First-principles data

At the DFT (PBEsol) level, substitutional Si on the P site ($\mathrm{Si_{P}}$) (next to 1 Al and 3 In) in InAlPAs (#160) (1 of 8 replaced) shows an a of 4.074 angstrom, a unit-cell edge length c of 40.40 angstrom, a doped-site bond distance d$_{avg}$, averaged over the 4 nearest neighbours of 2.496 angstrom and a relative change in volume per atom of 0.442 %.
At the DFT (PBEsol) level, substitutional Zn on the Si site ($\mathrm{Zn_{Si}}$) in Pd$_{2}$GeSi (#11) (25% Zn doping) shows an a of 5.707 angstrom, a lattice parameter b of 3.381 angstrom, a unit-cell edge length c of 6.296 angstrom, a doped-site bond distance d$_{avg}$, averaged over the 8 nearest neighbours of 2.641 angstrom and a relative change in volume per atom of -0.046 %.
At the DFT (PBEsol) level, Hf$_{2}$Zr$_{3}$TiN$_{6}$ (#156) shows an a of 3.170 angstrom and a unit-cell edge length c of 15.53 angstrom.
According to DFT-LDA, substitutional In on the Si site ($\mathrm{In_{Si}}$) in Ge$_{3}$Si (#12) (1-in-8 doping, with +1% equibiaxial strain parallel to (11$\bar{2}$0)) has an a of 6.866 angstrom, a lattice parameter b of 3.925 angstrom, a unit-cell edge length c of 13.07 angstrom, a doped-site bond distance d$_{avg}$, averaged over the 4 nearest neighbours of 2.530 angstrom and a relative change in volume per atom of 0.452 %.
According to DFT (PBEsol), substitutional vanadium on the Ti site (site 1 of 3) in Ti$_{3}$HfCN$_{3}$ (#160) (1-in-12 doping, with +4.5% equibiaxial strain parallel to (0001)) has an a of 3.188 angstrom, a unit-cell edge length c of 28.84 angstrom, a doped-site bond distance d$_{avg}$, averaged over the 6 nearest neighbours of 2.177 angstrom and a relative change in volume per atom of -0.275 %.
According to DFT (PBE), Hf substituting for Ti (site 1 of 2) in ZrTi3O8 (C222) (1 in 9) has an a of 5.478 angstrom, a lattice parameter b of 10.09 angstrom, a unit-cell edge length c of 5.485 angstrom, a doped-site bond distance d$_{avg}$, averaged over the 6 nearest neighbours of 2.075 angstrom and a relative change in volume per atom of 1.881 %.
According to PBE+D3(BJ), ScAgP$_{2}$S$_{6}$ (#163) has an a of 6.120 angstrom, a unit-cell edge length c of 12.64 angstrom, a theoretical density of 3.296 g/cc, a ⟨d$_{NN}$⟩ of 2.162 angstrom and a mean layer spacing of 6.323 angstrom. Measurements on ScAgP2S6 (P-31c) find a = 6.174, c = 12.897 Å (diffraction).
According to DFT (PBEsol), AlB2-type HfB2 (P6/mmm) has an a of 3.128 angstrom and a unit-cell edge length c of 3.454 angstrom. In the lab, it shows a = 3.133, c = 3.463 Å (polycrystal, 91.4% dense, X-ray diffraction).
According to DFT (PBE), Ge$_{3}$Si$_{3}$N$_{8}$ (#6) has an a of 7.867 angstrom, a lattice parameter b of 3.014 angstrom, a unit-cell edge length c of 7.896 angstrom, a theoretical density of 4.230 g/cc, a ⟨d$_{NN}$⟩ of 1.771 angstrom and a cell angle beta (conventional cell) of 119.7 degrees.
At the DFT (PBEsol) level, SrAuSi$_{3}$ (#107) shows an a of 4.388 angstrom and a unit-cell edge length c of 9.881 angstrom. As measured, SrAuSi3 (I4mm) has a = 4.409, c = 9.947 Å.
At the DFT (PBE) level, substitutional Bi on the Si site ($\mathrm{Bi_{Si}}$) (site 1 of 2) in BaSrSi$_{4}$ (#164) (1 of 16 replaced) shows an a of 4.091 angstrom, a unit-cell edge length c of 10.56 angstrom, a doped-site bond distance d$_{avg}$, averaged over the 3 nearest neighbours of 2.772 angstrom and a relative change in volume per atom of 3.938 %.
According to DFT (r2SCAN), K$_{2}$MoO$_{4}$ (#2) has an a of 6.051 angstrom, a lattice parameter b of 6.878 angstrom and a unit-cell edge length c of 7.516 angstrom.
At the DFT (PBE) level, NbSiAs (#129) shows an a of 3.509 angstrom, a unit-cell edge length c of 7.955 angstrom, a theoretical density of 6.643 g/cc, a ⟨d$_{NN}$⟩ of 2.618 angstrom and a separation of the closest pair of atoms of 2.481 angstrom. In experiments on it, a = 3.491, c = 7.899 Å.
At the DFT (PBEsol) level, MgHgZnTe$_{3}$ (#44) shows an a of 4.470 angstrom, a lattice parameter b of 4.488 angstrom, a unit-cell edge length c of 19.07 angstrom, a theoretical density of 5.841 g/cc, a ⟨d$_{NN}$⟩ of 2.720 angstrom and a separation of the closest pair of atoms of 2.656 angstrom.
According to DFT (PBEsol), a (0001) film of Al2O3 (about 11 Å thick) has an a of 4.792 angstrom, a ⟨d$_{NN}$⟩ of 1.812 angstrom and a geometric thickness (center to center of the outermost atoms) of 8.854 angstrom.
According to DFT (PBE), C substituting for N (site 2 of 2) in beta-Si3N4 (P63/m) (1 in 16) has an a of 7.723 angstrom, a unit-cell edge length c of 2.920 angstrom, a doped-site bond distance d$_{avg}$, averaged over the 3 nearest neighbours of 1.824 angstrom and a relative change in volume per atom of 1.448 %.
At the DFT (PBE) level, InBP2 (R3m) shows an a of 3.684 angstrom, a unit-cell edge length c of 18.94 angstrom, a theoretical density of 4.197 g/cc, a ⟨d$_{NN}$⟩ of 2.137 angstrom and a separation of the closest pair of atoms of 1.942 angstrom.
According to DFT (PBEsol), substitutional Ge on the N site ($\mathrm{Ge_{N}}$) (next to 3 Sc and 3 Y) in YSc$_{2}$N$_{3}$ (#164) (1 of 12 replaced) has an a of 3.300 angstrom, a unit-cell edge length c of 8.162 angstrom, a doped-site bond distance d$_{avg}$, averaged over the 6 nearest neighbours of 2.527 angstrom and a relative change in volume per atom of 5.435 %.
At the DFT (r2SCAN) level, VW$_{2}$NbO$_{8}$ (#47) (remark: doubtful) shows an a of 2.772 angstrom, a lattice parameter b of 6.848 angstrom, a unit-cell edge length c of 6.940 angstrom, a theoretical density of 8.060 g/cc, a ⟨d$_{NN}$⟩ of 1.970 angstrom and an average distance from W to its 6 nearest neighbors of 2.001 angstrom.
At the DFT (PBEsol) level, Sn substituting for Ta in Cu3TaSe3S (R3m) (1 in 4) shows an a of 7.801 angstrom, a unit-cell edge length c of 9.765 angstrom, a doped-site bond distance d$_{avg}$, averaged over the 4 nearest neighbours of 2.542 angstrom and a relative change in volume per atom of -0.596 %.
According to DFT (r2SCAN), substitutional Se on the S site ($\mathrm{Se_{S}}$) in galena (PbS) (1 of 16 replaced) has an a of 5.988 angstrom, a doped-site bond distance d$_{avg}$, averaged over the 6 nearest neighbours of 3.039 angstrom and a relative change in volume per atom of 0.659 %.
According to DFT (PBE), substitutional B on the C site ($\mathrm{B_{C}}$) (site 5 of 5) in Ta$_{2}$Si$_{3}$C$_{5}$ (#156) (20% B doping) has an a of 3.209 angstrom, a unit-cell edge length c of 13.83 angstrom, a doped-site bond distance d$_{avg}$, averaged over the 4 nearest neighbours of 2.103 angstrom and a relative change in volume per atom of 2.796 %.
According to DFT (r2SCAN), substitutional vanadium on the Zr site (next to 4 S and 4 Se) in a sheet of ZrSeS$_{2}$ (1 of 8 replaced) has an a of 3.661 angstrom, a lattice parameter b of 5.271 angstrom, a geometric thickness (center to center of the outermost atoms) of 6.221 angstrom, a doped-site bond distance d$_{avg}$, averaged over the 8 nearest neighbours of 2.602 angstrom and a per-atom area change ΔA/A$_{0}$ of -1.429 %.
At the DFT (PBEsol) level, GeC (#187) shows an a of 3.210 angstrom and a unit-cell edge length c of 5.519 angstrom.
At the DFT (r2SCAN) level, CaZn$_{2}$Sb$_{2}$ (#164) shows an a of 4.441 angstrom and a unit-cell edge length c of 7.461 angstrom. As measured, CaZn2Sb2 (P-3m1) has a = 4.434, c = 7.449 Å (trigonal CaAl2Si2 type, 173 K, single crystal x-ray diffraction).
At the rev-vdW-DF2 level, substitutional Al on the W site ($\mathrm{Al_{W}}$) in TaWSe$_{2}$Te$_{2}$ (#187) (1 of 4 replaced) shows an a of 3.489 angstrom, a unit-cell edge length c of 13.47 angstrom, a doped-site bond distance d$_{avg}$, averaged over the 6 nearest neighbours of 2.741 angstrom and a relative change in volume per atom of 0.997 %.
At the DFT (PBEsol) level, WMo$_{2}$ (#69) shows an a of 3.139 angstrom, a lattice parameter b of 4.448 angstrom, a unit-cell edge length c of 13.30 angstrom, a theoretical density of 13.44 g/cc, a ⟨d$_{NN}$⟩ of 2.713 angstrom and a separation of the closest pair of atoms of 2.709 angstrom.
According to DFT (PBE), Rb$_{2}$PtS$_{2}$ (#71) has an a of 3.689 angstrom, a lattice parameter b of 7.376 angstrom, a unit-cell edge length c of 10.02 angstrom, a theoretical density of 5.242 g/cc, a ⟨d$_{NN}$⟩ of 2.809 angstrom and a separation of the closest pair of atoms of 2.394 angstrom. In the lab, Rb2PtS2 (Immm) shows a = 3.64, b = 7.33, c = 9.87 Å (diffraction, on the paper's own axes).
At the DFT (PBEsol) level, substitutional Cd on the Al site ($\mathrm{Cd_{Al}}$) in Sc$_{2}$In$_{2}$AlN$_{5}$ (#160) (1 of 4 replaced) shows an a of 3.186 angstrom, a unit-cell edge length c of 38.74 angstrom, a doped-site bond distance d$_{avg}$, averaged over the 6 nearest neighbours of 2.297 angstrom and a relative change in volume per atom of 2.049 %.
According to DFT (PBE), IrPtCu$_{2}$Al$_{8}$ (#21) has an a of 4.996 angstrom, a lattice parameter b of 8.625 angstrom and a unit-cell edge length c of 8.654 angstrom.
According to DFT (PBE), Ba$_{2}$ScTaO$_{6}$ (#123) has an a of 4.132 angstrom and a unit-cell edge length c of 8.402 angstrom.
According to DFT (PBEsol), FeB-type LaSi has an a of 8.358 angstrom, a lattice parameter b of 3.962 angstrom, a unit-cell edge length c of 5.985 angstrom, a theoretical density of 5.596 g/cc, a ⟨d$_{NN}$⟩ of 2.801 angstrom and a separation of the closest pair of atoms of 2.488 angstrom. Measurements on it find a = 8.38, b = 3.99, c = 6.02 Å (diffraction, on the paper's own axes) and a density of 5.43 g/cm³ (X-ray).